demicheleite-(Br) (BiSBr) (Pnma), +2% biaxial strain in the (010) plane, other dimensions held by r2SCAN+D4 (remark: doubtful) -> hole mass (harmonic mean over directions) 1.398 m_e
ordered PbS0.25Se0.5Te0.25 (No. 25) by PBEsol -> longest distance from Pb to its first shell of neighbours 3.278 Å
LaSi2TaO8 (I-4) by PBE -> volume 10.9 Å³ per atom
Hf3ScTi4Si8 (No. 6), (001) biaxial strain, ε_∥ = +2.4%, ε_⊥ = 0 by r2SCAN -> density of states within about 0.4 eV of the Fermi level 0.396 states/eV per atom
ordered Hf0.25Zr0.25Ti0.5S2 (No. 25) by r2SCAN (remark: doubtful: it includes the strain energy of another functional's geometry) -> formation energy -1.51 eV per atom
RuFe2Ni (No. 123), pressure: 20 GPa by PBE -> volume 11.1 Å³ per atom
CsAgH2 (R-3m) by revTPSS (remark: doubtful: it includes the strain energy of another functional's geometry) -> formation energy 0.37 eV per atom
SiGe5P8 (Pm) by AM05 (remark: doubtful: it includes the strain energy of another functional's geometry) -> formation energy 0.20 eV per atom
Hf4TiCN4 (R3m) by SevenNet-0 (machine-learned potential) -> shear modulus (Hill average) 107.9 GPa, Young's modulus (Hill average) 284.9 GPa, elastic constant C11 402.9 GPa, elastic constant C12 187.2 GPa, elastic constant C13 206.5 GPa, elastic constant C33 370.4 GPa; vs experimental value: Hf4TiCN4 (alloy, Fm-3m): Young's modulus 410 GPa (sound velocity)
ordered In0.5Ga0.25Al0.25Sb (No. 111) by AM05 (remark: without LO-TO splitting) -> highest zone-center phonon 301 cm⁻¹
GaF3 (R-3c) by PBEsol -> volume 11.7 Å³ per atom; vs experimental value: volume 11.77 Å³/atom (293 K, diffraction)
CuZnO2 (P-4m2) by LDA -> volume 11.0 Å³ per atom